First-principles data

According to PBE, marcasite FeS2 (-0.8% axial strain in the [001] direction) has a cell volume per atom of 13.5 Å3/atom. In the lab, unstrained FeS2 (Pnnm) shows a volume of 13.61 Å³/atom (diffraction).

At the PET-MAD-S 1.6 (machine-learned potential) level, Li (Fm-3m) ((111) plane strained biaxially by +3%) shows a cell volume per atom of 22.0 Å3/atom. As measured, unstrained Li (Fm-3m) has a volume of 21.35 Å³/atom (diffraction).

According to SevenNet-l3i5 (machine-learned potential), Ca3WO6 (R-3) (under 4 GPa pressure) has a cell volume per atom of 13.9 Å3/atom. When Ca3WO6 (P21/c) at ambient pressure is measured, the volume is 12.91 Å³/atom (diffraction).

At the PET-OMAD-S (machine-learned potential) level, Li3Zn (Fm-3m) shows a cell volume per atom of 15.8 Å3/atom.

At the PBE level, CdP2 (Pna2_1) shows a cell volume per atom of 23.9 Å3/atom. Measurements on it find a volume of 23.07 Å³/atom (diffraction).

According to rev-vdW-DF2, WMo3Se3Te5 (P3m1) has a cell volume per atom of 23.5 Å3/atom.

At the SevenNet-l3i5 (machine-learned potential) level, KB12Si (P4/mmm) shows a cell volume per atom of 10.4 Å3/atom.

At the PBEsol level, wurtzite AlSb (P6_3mc) shows a cell volume per atom of 29.1 Å3/atom. As measured, AlSb (F-43m) has a volume of 28.86 Å³/atom (diffraction).